PET-OMAD-S (machine-learned potential) predicts that Cd2HgTe3 (Cmc21) has a ΔHf of -0.29 eV per atom.
optB86b-vdW gives NiAs-type titanium monosulphide (remark: doubtful: it includes the strain energy of another functional's geometry) a ΔHf of -1.63 eV per atom. As measured, it has a formation enthalpy of -269.8 kJ/mol (thermochemical tables of Kubaschewski et al.).
MACE-MPA-0 (machine-learned potential) predicts that CoMgB (P4/nmm, no. 129) has a ΔHf of -0.20 eV per atom.
MS-PBEl predicts that BiSbSe4 (P-1) (remark: doubtful: it includes the strain energy of another functional's geometry) has a ΔHf of -0.18 eV per atom.
TM predicts that BiSbSe2Te (P21/m) (remark: doubtful: it includes the strain energy of another functional's geometry) has a ΔHf of -0.27 eV per atom.
GGA-PBEsol predicts that SnCa3 (P63/mmc, no. 194) has a ΔHf of -0.50 eV per atom.
MACE-MPA-0+D3(BJ) (machine-learned potential) predicts that boron monoselenide (R3m, no. 160) (remark: doubtful: it relaxed to a cell whose proportions differ from the given one's by over 8%) has a ΔHf of -0.17 eV per atom.
PET-OMat-S (machine-learned potential) predicts that Zn4Sc2YMg (R-3m, no. 166) has a ΔHf of -0.32 eV per atom.
HSE06 gives Ba3SiI2 (Fddd) a ΔHf of -1.32 eV per atom.
r²SCAN gives Mn2CrCGe (I4/mcm) (remark: doubtful: it includes the strain energy of another functional's geometry) a ΔHf of 0.00 eV per atom.
PET-OMat-S+D3(BJ) (machine-learned potential) gives a 2D form of Sn2CaS5 (Pmmn, no. 59) (1 layer) a ΔHf of -0.81 eV per atom.
HSE06+D3(BJ) gives BiSb3Se4Cl4 (Cm, no. 8) a ΔHf of -0.59 eV per atom.
LDA predicts that SrMgGe3 (Cmcm) (remark: doubtful: it includes the strain energy of another functional's geometry) has a ΔHf of -0.36 eV per atom.
r2SCAN+rVV10 gives CoNi3Cu4 (R3m) (remark: doubtful: it includes the strain energy of another functional's geometry) a ΔHf of 0.05 eV per atom.
PET-OMat-S (machine-learned potential) predicts that Ga4SnS7 (Pc, no. 7) has a ΔHf of -0.65 eV per atom.
PET-OMat-S (machine-learned potential) predicts that Nb6Mn5Ru (Immm) has a ΔHf of -0.15 eV per atom.
AM05 predicts that magnesium orthogermanate (Fd-3m, no. 227) (remark: doubtful: it includes the strain energy of another functional's geometry) has a ΔHf of -2.31 eV per atom.
RPA@r2SCAN gives SrCaB4C4 (I422) a ΔHf of -0.39 eV per atom.
N12 gives IrYb (Pm-3m, no. 221) a ΔHf of -0.35 eV per atom.
GGA-PBEsol predicts that W2BaO6 (C2/m, no. 12) has a ΔHf of -2.44 eV per atom.
optPBE-vdW gives Nb3V3GeSi2 (P-62m) (remark: doubtful: it includes the strain energy of another functional's geometry) a ΔHf of -0.45 eV per atom.
GGA-PBEsol gives In2Cd2AgNaS6 (Pm, no. 6) a ΔHf of -0.61 eV per atom.
HSE06 predicts that Cu2Ni5Ti (I4/mmm, no. 139) (remark: doubtful: it includes the strain energy of another functional's geometry) has a ΔHf of -0.13 eV per atom.
GGA-PBEsol gives NiPt4Co (P4/mmm, no. 123) a ΔHf of -0.08 eV per atom.